With HSE06, we obtain for a neutral tellurium monovacancy (V_Te) (site 2 of 8) in Sb6SeTe8 [P1, No. 1] (supercell size: 30 atoms) a computed widest DOS gap near the Fermi level EF of 0.542 eV and a computed energy gap between occupied and unoccupied states of 0.542 eV.
Calculations on a neutral rubidium monovacancy (V_Rb) in ordered Cs0.5Rb0.5H [R-3m, No. 166] (supercell size: 28 atoms) with LDA yield a computed widest DOS gap near the Fermi level EF of 2.304 eV and a computed energy gap between occupied and unoccupied states of 0.000 eV.
Calculations on WSSe [P-6m2, No. 187] with HSE06@PBE yield a computed widest DOS gap near the Fermi level EF of 1.171 eV and a computed energy gap between occupied and unoccupied states of 1.171 eV. Measurements on WSSe (P3m1) find an optical gap of 1.84 eV (film, 1 layer, photoluminescence band centre).
With HSE06@PBE, we obtain for a neutral O interstitial in LiF [Fm-3m] (32-atom cell) (remark: doubtful) a computed widest DOS gap near the Fermi level EF of 6.626 eV. As measured, undoped LiF (Fm-3m) has a band gap of 14.0 eV (approximate value).
With HSE06@PBE, we obtain for nitrogen-site carbon (C_N) (next to 3 Si) in Hf3Si3N8 [R3, No. 146] (site fraction 1/16) (remark: doubtful) a computed widest DOS gap near the Fermi level EF of 2.236 eV.
Calculations on spinel MgGa2O4 [Fd-3m, No. 227] with PBE0@PBE yield a computed widest DOS gap near the Fermi level EF of 5.457 eV and a computed energy gap between occupied and unoccupied states of 5.457 eV.
Calculations on zinc-site silver (Ag_Zn) (site 2 of 2) in Cd2HgZn2S5 [R3m, No. 160] (site fraction 1/8) with r2SCAN+D3(BJ) yield a computed widest DOS gap near the Fermi level EF of 1.098 eV and a computed energy gap between occupied and unoccupied states of 0.000 eV.
Calculations on Mg2Zn2SSe3 [P3m1] with HSE03 yield a computed widest DOS gap near the Fermi level EF of 2.748 eV and a computed energy gap between occupied and unoccupied states of 2.748 eV.
With revPBE+SOC, we obtain for P substituting for S (site 2 of 2) in GaAl3S6 [R3] (16.7% P) a computed widest DOS gap near the Fermi level EF of 1.106 eV and a computed energy gap between occupied and unoccupied states of 0.000 eV.
Calculations on CsGeI3 [R3m] with TPSS yield a computed widest DOS gap near the Fermi level EF of 1.196 eV and a computed energy gap between occupied and unoccupied states of 1.196 eV. In the lab, it shows a band gap of 1.6 eV.
With HSE06@PBE, we obtain for ordered Ge0.75Si0.25O2 [C2, No. 5] a computed widest DOS gap near the Fermi level EF of 5.767 eV and a computed energy gap between occupied and unoccupied states of 5.767 eV.
With GGA-PBE, we obtain for selenium-site arsenic (As_Se) (site 3 of 3) in WMoSSe3 [P3m1, No. 156] (1-in-12 doping, with -2% equibiaxial strain parallel to (0001)) a computed widest DOS gap near the Fermi level EF of 0.605 eV and a computed energy gap between occupied and unoccupied states of 0.000 eV.